Crystal  Space group  System  observed  Functional  Remark  Result
Hf3Zr2C2N3  Cm  neutral Hf vacancy (site 1 of 3), 30-atom cell  -  GGA-PBE  -  average outward movement of the atoms coordinating the defect site 0.120 Å; maximum change in position of a host atom 0.137 Å
rhombohedral CoCdTe2(11-20)  R3m  slab thickness = 6.4 Å  -  GGA-PBE  not the ground state  magnetic moment 0.6 μB per atom
orthorhombic scandium monogermanide(0 0 1)  Cmcm  slab thickness = 5.6 Å  -  PET-OMat-S (machine-learned potential)  -  specific surface energy 1.2 J/m^2
marcasite FeTe2  Pnnm  (010) surface, 15.6 Å film  -  RPBE  doubtful  workfunction 4.6 eV
Cu5Zn2  R-3m  (11-20) surface, 6.6 Å film  -  GGA-PBEsol  -  DOS within ~0.2 eV of E_F 0.370 states/eV per atom
orthorhombic AlGaSrTe4  I222  La substituting for Sr, 1 of 4 replaced  -  RPBE  -  calculated widest band gap in the vicinity of the Fermi level 0.739 eV; calculated energy separation between the highest filled and lowest empty states 0.000 eV
TaNbV2O10  P1  -  -  GGA-PBE  -  m_e* 1.34 m0
monoclinic MoTiN2  C2/m  W substituting for Mo (site 3 of 3), 1 of 8 replaced  -  r²SCAN  -  DOS within ~0.4 eV of E_F 0.357 states/eV per atom
CaCd2P2  P-3m1  Al substituting for Cd, 1 in 12  undoped CaCd2P2 (P-3m1): band gap 1.58 eV (powder, photoluminescence)  HSE03  -  calculated widest band gap in the vicinity of the Fermi level 1.273 eV; calculated energy separation between the highest filled and lowest empty states 0.000 eV
trigonal SnSi4C3Ge2  P3m1  neutral Si-on-Ge antisite (3-fold site), periodic cell with 30 atoms  -  SCAN  -  DOS within ~0.4 eV of E_F 0.114 states/eV per atom
tetragonal Si3GeSn2(1 0 0)  I-4m2  hydrogen-terminated film, 8.3 Å thick  -  MACE-MPA-0 (machine-learned potential)  -  surface formation energy with respect to the bulk and H2 molecules 0.200 J/m^2
ReAg2Cl6  R-3  -  -  LAK  doubtful  calculated widest band gap in the vicinity of the Fermi level 1.887 eV
monoclinic Al2Cu2Pt(0 0 1)  C2/m  slab thickness = 13.4 Å  -  EAM (force field)  -  specific surface energy 1.7 J/m^2
corundum-type indium sulfide(10-11)  -  slab thickness = 8.2 Å  -  PET-MAD-S 1.6 (machine-learned potential)  -  specific surface energy 0.1 J/m^2
Ta3Mo2CrN6  P3m1  O substituting for N (site 6 of 6), 16.7% O  -  rVV10  -  DOS within ~0.4 eV of E_F 0.519 states/eV per atom
GaAl4PSb4  R3m  (11-20) surface, 8.5 Å film  -  MACE-MPA-0+D3(BJ) (machine-learned potential)  -  specific surface energy 0.7 J/m^2